triclinic BaB2SiS6 (P1)
functional: HSE06
volume per atom: 19.3 Å^3/atom

orthorhombic ordered In0.5Ga0.5P0.75As0.25 (Fmm2)
functional: LAK
volume per atom: 24.5 Å^3/atom

orthorhombic ordered Sn1.5Si1.5Pb (Amm2), external pressure of 3 GPa
functional: mBEEF
volume per atom: 28.5 Å^3/atom

Pt2B (Pnnm)
functional: MS-B86bl
volume per atom: 12.9 Å^3/atom

orthorhombic ordered Hg0.2Zn0.8Se0.8Te0.2 (Imm2)
functional: PET-OMAD-S+D3(BJ) (machine-learned potential)
volume per atom: 23.8 Å^3/atom

rhombohedral Ti5Si (R32)
functional: SevenNet-0 (machine-learned potential)
volume per atom: 16.3 Å^3/atom

cubic AlTaO4 (F-43m)
functional: OFR2
volume per atom: 23.8 Å^3/atom
experimental value: AlTaO4 (C2/m): volume = 11.73 Å³/atom (diffraction)

HfVF6 (Fm-3m)
functional: r2SCAN
volume per atom: 16.8 Å^3/atom
experimental value: volume = 16.25 Å³/atom (diffraction)

trigonal Hf2TaSe4Te2 (P3m1), uniaxial strain ∥ [1-100]: -1%
functional: r²SCAN+D3(BJ)
volume per atom: 25.7 Å^3/atom

monoclinic V3Si2Ge4 (C2)
functional: PBEsol
volume per atom: 13.6 Å^3/atom

ScTi2InC (P4/mmm)
functional: PET-OMat-S (machine-learned potential)
volume per atom: 16.4 Å^3/atom

monoclinic ordered Ba2PCl0.5Br0.5 (P2/m)
functional: r²SCAN+D4
volume per atom: 36.3 Å^3/atom

HfTiS4 (P2/m)
functional: PET-OMAD-S+D3(BJ) (machine-learned potential)
volume per atom: 18.8 Å^3/atom

tetragonal ordered Ta0.5Nb0.5Ni (P4/mmm)
functional: rSCAN
volume per atom: 14.0 Å^3/atom

MgSiAs2 (Cm)
functional: PBEsol
volume per atom: 23.4 Å^3/atom

rhombohedral ordered Ge0.7Si0.3 (R3m)
functional: HSE06
volume per atom: 22.0 Å^3/atom

tetragonal Nb4Mn (I4/m), (001)-plane biaxial strain: +3%
functional: PET-MAD-S 1.6 (machine-learned potential)
volume per atom: 17.3 Å^3/atom

monoclinic Cs4H4S2TeSe (Cm)
functional: LDA
volume per atom: 30.6 Å^3/atom

Sc3InN4 (P-43m)
functional: HSE06
volume per atom: 14.6 Å^3/atom

GaIn3As2PSb (Pm)
functional: BEEF-vdW
volume per atom: 29.6 Å^3/atom

tetragonal BaSrLaCa3 (I4/mmm)
functional: r²SCAN+SOC
volume per atom: 47.5 Å^3/atom

tetragonal Zn4SnSe5 (I4/mmm)
functional: r2SCAN
volume per atom: 20.5 Å^3/atom

tetragonal InBi (P4/nmm)
functional: r²SCAN+D3(BJ)
volume per atom: 30.5 Å^3/atom
experimental value: volume = 29.88 Å³/atom (diffraction)

Sn3GeO8 (Immm)
functional: r²SCAN0
volume per atom: 11.1 Å^3/atom

cubic AuSnBi (F-43m)
functional: rSCAN
volume per atom: 27.4 Å^3/atom

orthorhombic SrSc2O4 (Ama2), (010)-plane biaxial strain: -0.5%
functional: r2SCAN
volume per atom: 16.9 Å^3/atom

PbO2 (I41/amd)
functional: r2SCAN
volume per atom: 16.0 Å^3/atom
experimental value: PbO2 (P42/mnm): volume = 13.88 Å³/atom (diffraction)

zinc-blende CdTe (F-43m), +0.5% uniaxial strain along [111]
functional: PBEsol
volume per atom: 34.4 Å^3/atom
experimental value: unstrained CdTe (F-43m): volume = 34.01 Å³/atom (diffraction)

orthorhombic Ru2PtNi (Cmmm), (100)-plane biaxial strain: +0.8%
functional: MACE-MPA-0 (machine-learned potential)
volume per atom: 13.8 Å^3/atom

La2GaTe (R-3m)
functional: optB88-vdW
volume per atom: 33.0 Å^3/atom

cubic CdSe (F-43m)
functional: HSE06
volume per atom: 29.0 Å^3/atom
experimental value: CdSe (P63mc): volume = 28.05 Å³/atom (diffraction)

rhombohedral ordered Ge0.25Si0.75 (R-3)
functional: MS-B86bl
volume per atom: 18.9 Å^3/atom